First-principles data

Crystal	Space group	Case	Method	Remark	Result	experiment
CaHgBr2	R-3m	on the lattice of CaHgI2	r2SCANh	-	computed E$_{gap}$ 4.3 eV	-
Zn$_3$PbSe$_2$Te$_2$	#38	-	r2SCAN	-	computed minimum vertical band gap 1.611 eV	-
SiGe	#38	+1.5% shear strain between [100] and [001]	PET-MAD-S 1.6 (machine-learned potential)	-	lowest optical-branch frequency at the BZ center (negative for an imaginary mode) 76.46 1/cm	-
GaZnAsO	#29	-	PBEsol	doubtful: the gap is so narrow that the bands may be inverted	hole conductivity effective mass (directional harmonic mean) 1.164 mₑ	-
hexagonal ZrO	-	+1.6% uniaxial strain along [1-100], other dimensions held	r2SCAN	-	mean distance to the closest neighbouring atom 2.191 angstrom; minimum first-shell distance around O 2.147 angstrom; longest center-to-vertex distance in the O coordination polyhedron 2.280 angstrom	-
ZnRuNbHf	#139	-	optB86b-vdW	-	N(E) within ~0.2 eV of E$_F$ 0.769 states/eV per atom	-
Heusler AlNi$_2$Ta	-	-	HISS	-	N(E) within ~0.2 eV of E$_F$ 0.325 states/eV per atom; average Fermi velocity 5.670 10⁵ m/s	-
AlGa$_2$Ni$_2$	#164	-0.5% biaxial strain in the (0001) plane	SOGGA	-	N(E) within ~0.2 eV of E$_F$ 0.266 states/eV per atom; energy difference ΔE with respect to the unstrained lattice 0.803 meV/atom; average of the two in-plane principal stresses (tension taken as positive) -1.674 GPa	-
Al$_3$Cu$_2$NiZrY$_2$	#38	-	PBEsol	-	N(E) within ~0.2 eV of E$_F$ 0.787 states/eV per atom; modulus of rigidity (Hill average) 37.82 GPa; polycrystalline Young's modulus (Hill) 101.2 GPa; Hill-averaged Poisson ratio 0.338; speed of sound (longitudinal, polycrystalline) 5.233 km s⁻¹; transverse elastic wave velocity in the polycrystal 2.586 km s⁻¹	-
Mg$_2$GeO$_4$	#36	on the lattice of Mg2SiO4	HSE06	-	computed E$_{gap}$ 6.1 eV	Mg2GeO4 (spinel, Fd-3m): optical gap = 5.1 eV (film, spectroscopic ellipsometry)
VTaCu$_6$Te$_8$	#115	-	DD-r2SCANH	-	computed minimum vertical band gap 1.580 eV	-
Hf$_2$LaBaO$_6$	#123	-	r2SCAN	-	mean atomic volume 14 Å^3/atom	-
RuTa$_2$	#123	-	PBEsol	-	N(E) within ~0.2 eV of E$_F$ 0.830 states/eV per atom	-
Ba2SrLa4O9	R3	-	BEEF-vdW	doubtful	hole conductivity effective mass (directional harmonic mean) 3.085 mₑ	-
CdMgS$_2$	#8	-	r2SCAN	-	unit cell dimension a 13.53 angstrom; length of lattice vector b 4.084 angstrom; c-axis lattice parameter 7.051 angstrom; mass per unit volume 3.478 g/cm³; mean distance to the closest neighbouring atom 2.472 angstrom; conventional-cell β 100.1 degrees	-
PbTa$_2$	#139	-3.6% biaxial strain in the (110) plane	LDA	-	lowest optical-branch frequency at the BZ center (negative for an imaginary mode) 114.9 1/cm	-
Zn$_2$Cu$_2$CaB	#123	-	PBEsol	-	elastic modulus C$_{33}$ 166.4 GPa; elastic modulus C$_{44}$ 51.86 GPa; ħω_p (directional average) 4.669 eV; in-plane Drude plasma frequency 5.249 eV; ħω_p,c 3.206 eV; ρ$_{0λ}$ averaged over transport directions 15.98 10⁻¹⁶ Ω m²	-
CaSr$_2$SbCl$_3$	#123	-	PBEsol	-	mean atomic volume 33 Å^3/atom	-
Na6O2S	P-31m	-	PBEsol	-	modulus of rigidity (Hill average) 14.82 GPa; polycrystalline Young's modulus (Hill) 37.87 GPa; elastic modulus C$_{11}$ 54.29 GPa; elastic modulus C$_{12}$ 22.05 GPa; elastic modulus C$_{13}$ 20.79 GPa; elastic modulus C$_{33}$ 30.98 GPa	-
In$_2$BP$_3$	#119	-1.2% biaxial strain in the (001) plane	PBEsol	-	lowest optical-branch frequency at the BZ center (negative for an imaginary mode) 48.88 1/cm; average κ$_L$ at 300 K 8.561 W/(m·K); κ$_L$ (⊥ c, 300 K) 10.93 W/(m·K); Tr(κ$_L$)/3 at 300 K with zero isotopic mass variance 8.610 W/(m·K)	-
NiAs-type TiSe	#194	-	r2SCAN+rVV10	-	mean atomic volume 17 Å^3/atom	volume = 17.06 Å³/atom (diffraction)
Zn$_4$Mg$_3$Te$_7$	#160	-	PBEsol	-	computed minimum vertical band gap 1.357 eV	-
Y4AsP2Te	Cmmm	on the lattice of Sc4AsP2Te	r2SCAN	-	N(E) within ~0.2 eV of E$_F$ 0.175 states/eV per atom	-
Zn$_2$Cd$_3$Se$_3$STe	#8	+2% uniaxial strain along [010], other dimensions held	vdW-DF3-opt1	-	computed E$_{gap}$ 0.3 eV	-